DFT results

In1 O4 W1 [#65], biaxially strained by +3% in the (001) plane, cell otherwise fixed / r2SCAN meta-GGA (remark: without LO-TO splitting) / top zone-centre optical mode: 720 cm-1
Be2 Ge1 P4 Sn1 [#82], -1.5% biaxial strain parallel to (001) / PET-OMat-S+D3(BJ) (machine-learned potential) (remark: without LO-TO splitting) / top zone-centre optical mode: 647 cm-1
Br6 Pb2 Sn1 [#166], at 3 gigapascals / rVV10 (remark: without LO-TO splitting) / top zone-centre optical mode: 171 cm-1
cupric oxide [#216], +2.4% uniaxial deformation along [110] / MACE-MPA-0 (machine-learned potential) (remark: without LO-TO splitting) / top zone-centre optical mode: 308 cm-1 [observed: unstrained CuO (monoclinic (tenorite), C2/c): highest zone-centre phonon = 625 cm⁻¹ (powder, 300 K, Raman spectroscopy)]
Nb1 Si6 Ti1 W1 [#3] / DFT (PBEsol) (remark: without LO-TO splitting) / top zone-centre optical mode: 422 cm-1
NbCo2Cu [Fm-3m], +1.5% biaxial strain in the (001) plane, other dimensions held / HSE06 hybrid DFT (remark: without LO-TO splitting) / top zone-centre optical mode: 241 cm-1
ZrIr5P [P4/mmm] / HSE06 hybrid DFT (remark: without LO-TO splitting) / top zone-centre optical mode: 358 cm-1
Cd2 Mg1 Te5 Zn2 [#160] / DFT (PBEsol) (remark: without LO-TO splitting) / top zone-centre optical mode: 273 cm-1
Bi4 Ge1 Te7 [#164], -1% biaxial strain parallel to (0001) / GFN1-xTB (tight binding) (remark: without LO-TO splitting) / top zone-centre optical mode: 197 cm-1
SrIrCuZn [R3m] / DFT (PBEsol) (remark: without LO-TO splitting) / top zone-centre optical mode: 246 cm-1
Ga1 I1 O6 Pb1 [#149], +1% biaxial strain parallel to (0001) / DFT (PBEsol) (remark: without LO-TO splitting) / top zone-centre optical mode: 658 cm-1
Ba2 Pd1 Sr3 [#71], -0.8% biaxial strain parallel to (001) / PET-OMAD-S (machine-learned potential) (remark: without LO-TO splitting) / top zone-centre optical mode: 143 cm-1